First-principles data

Se in P3121 (+1% biaxial strain in the (0001) plane) was studied in PBE+D3(BJ), where its calculated smallest valence-to-conduction band gap at the same k-point equals 0.606 eV. Experiment gives unstrained Se (P3221) a smallest direct gap of 1.95 eV (at an unstated temperature).

Within PBEsol, Sn3GeSi2N8 in Pm is found to have a calculated smallest valence-to-conduction band gap at the same k-point of 1.144 eV.